Simulation summary

1. BiNiMn (P4/nmm): r2SCAN largest atomic magnetic moment 4.02 μB, magnetic polarization J 0.94 T, abs(P(E_F)) 19 %, energetic preference for ferromagnetism over the lowest-lying alternative ordering 63 meV per magnetic atom
2. TcMnNiO4 (Imma): r²SCAN+U computed minimum direct band gap 1.40 eV
3. ordered Sn0.25Ge0.5Si0.25 (I-42d): r2SCAN total magnetic moment per atom 0.00 μ_B/atom
4. PbTiF6 (Fm-3m): r²SCAN+U formation energy per atom -3.24 eV/atom
5. GdOs2 (P63/mmc): r2SCAN modulus of elasticity in shear 48 GPa, E 133 GPa
6. Ru2Si (I4/mmm): r2SCAN volumetric mass density 9.92 g/cm3, cohesive energy per atom 6.12 eV/atom, Fermi-level density of states 0.842 per eV per atom; vs experiment: Ru2Si (orthorhombic, Pnma): density 9.75 g/cm³
7. Ni3Sc5C6 (Pmm2): r2SCAN average volume per atom 12.1 Å³ per atom
8. La3SbTe3 (C2): r²SCAN+rVV10 total magnetic moment per atom 0.00 μ_B/atom
9. thorium tetraboride (P4/mbm): r2SCAN total magnetic moment per atom 0.00 μ_B/atom
10. OsLaSr2O6 (P2_1/c): r2SCAN energy above the convex hull of competing phases 6 meV atom⁻¹
11. MnCdSe2 (I-42d): r²SCAN+rVV10 largest atomic magnetic moment 4.23 μB, magnetic polarization J 0.00 T, energetic preference for ferromagnetism over the lowest-lying alternative ordering -78 meV per magnetic atom
12. SnRh2Y (Fm-3m): r2SCAN modulus of elasticity in shear 49 GPa, E 131 GPa
13. RhEuAs (I4_1md): r2SCAN average volume per atom 21.5 Å³ per atom
14. SnHgCs2 (P-62m): HSE06 computed band gap 0.00 eV
15. Cu2Li8O5 (I4/m): r2SCAN formation energy per atom -1.69 eV/atom
16. BaNi3O6 (Cmcm): r²SCAN+U average volume per atom 13.0 Å³ per atom
17. zinc aluminum sulfide (I-4): HSE06 computed band gap 4.27 eV; vs experiment: ZnAl2S4 (spinel, Fd-3m): band gap 3.42 eV
18. potassium antimony hexafluoride (Cmcm): PBE volumetric mass density 2.08 g/cm3, cohesive energy per atom 3.85 eV/atom; vs experiment: KSbF6 (cubic, Ia-3): density 3.457 g/cm³
19. Cr2TaO6 (P42/mnm): PBE volumetric mass density 6.66 g/cm3, energy above the convex hull of competing phases 7 meV atom⁻¹, cohesive energy per atom 6.18 eV/atom, Fermi-level density of states 0.26 per eV per atom
20. LiBePO4 (Pna21): GW (G₀W₀@r²SCAN) computed band gap 10.30 eV
21. FeLaCsI7 (R3m): PBE volumetric mass density 4.03 g/cm3, energy above the convex hull of competing phases 78 meV atom⁻¹, cohesive energy per atom 2.86 eV/atom
22. PtCs2Po2 (Cmc2_1), without spin polarization: r²SCAN+rVV10 volumetric mass density 7.06 g/cm3, cohesive energy per atom 3.28 eV/atom
23. Cd4CsAs3 (P4/mmm): r2SCAN modulus of elasticity in shear 16 GPa, E 41 GPa
24. SeBr4 (I-43m): r²SCAN+D4 average volume per atom 31.9 Å³ per atom; vs experiment: SeBr4 (P31c): volume 34.18 Å³/atom (diffraction)